* monoclinic ErTbCl6 (#5): r2SCAN+rVV10 in-plane electron mass 1.3 m₀, m*_DOS (electrons) 1.8 m₀, 300 K effective density of conduction-band states N_C 6.2e+19 cm^-3, energy of the next conduction band above the lowest one 0.08 eV, hole effective mass m_h* 2.0 m₀, in-plane hole effective mass m*_h,∥ 4.8 m₀
* WTeSe (P-3m1): r2SCAN+rVV10 m*_DOS (electrons) 1.5 m₀, 300 K effective density of conduction-band states N_C 4.8e+19 cm^-3, energy of the next conduction band above the lowest one 0.00 eV, hole effective mass m_h* 0.83 m₀, valence band DOS mass 1.3 m₀, effective density of states in the valence band at room temperature 3.9e+19 cm^-3
* rhombohedral CuNi2La (#166): r²SCAN average QTAIM charge of La 1.40 e, average QTAIM charge of Ni -0.52 e, average QTAIM charge of Cu -0.35 e
* tetragonal Cu4Mg3 (#139): r²SCAN average Bader volume of Mg 8.5 Å^3, average Bader volume of Cu 20.0 Å^3
* orthorhombic Sn4Ag4Ho3 (#71): r²SCAN formation energy per atom -0.52 eV per atom
* orthorhombic CoCrSi (#62): r²SCAN bulk modulus 169 GPa
* tetragonal BiLaOTe2 (#129): r2SCAN+rVV10 average Bader volume of La 20.6 Å^3, average Bader volume of Bi 27.2 Å^3, average Bader volume of O 13.8 Å^3, average Bader volume of Te 41.8 Å^3
* triclinic Cu2Cs2Sb2Se5 (#2): r2SCAN+rVV10 Cs 5p orbital occupancy per atom 6.0, VBM-referenced center of mass of the occupied Cs 5p partial DOS -8.91 eV, Cu 3d orbital occupancy per atom 9.8, VBM-referenced center of mass of the occupied Cu 3d partial DOS -2.05 eV, Sb 5s orbital occupancy per atom 1.8, VBM-referenced center of mass of the occupied Sb 5s partial DOS -9.37 eV
* tetragonal AuRb2Br5 (#107): r2SCAN + spin-orbit coupling VB spin splitting 8 meV, linear-in-k valence-band spin-splitting parameter 0.24 eV Å, spin-splitting energy ΔE (CB) 9 meV
* tetragonal iron platinum (#141): r²SCAN log-log slope of magnetic moment versus volume 0.48, modulus of hydrostatic compression 209 GPa; vs expt.: FePt (L1_0 tetragonal, P4/mmm): bulk modulus = 231 GPa (300 K, high-pressure synchrotron powder XRD)
* trigonal Ga2Ni2MgY (#164): r²SCAN C_abs/V of a small sphere in water (400–700 nm) 24 μm²/μm³, C_abs/V of a small sphere in water (700–1350 nm) 5.2 μm²/μm³
* CaTi4O8 (C2/m): HSE maximum absolute local magnetic moment on Ti (atomic-sphere integration) 0.69 Bohr magnetons
* orthorhombic NbCu2TlS4 (#40): r²SCAN Tl 6s orbital occupancy per atom 2.0, VBM-referenced center of mass of the occupied Tl 6s partial DOS -4.84 eV, Tl 6p orbital occupancy per atom 0.7, Cu 3d orbital occupancy per atom 9.6, VBM-referenced center of mass of the occupied Cu 3d partial DOS -2.21 eV, Nb 4d orbital occupancy per atom 4.1
* triclinic Nb2CrCa2O8 (#2): r2SCAN+U magnetization M 0.00 μB/atom
* MgHf2Pd3 (P-3m1): r²SCAN density of states at the Fermi energy including spin-orbit interaction 0.59 per eV per atom
* orthorhombic Sn4NiCoLa2 (#38): r²SCAN (ρλ)_max (worst transport axis) 71.1 ×10⁻¹⁶ Ω m²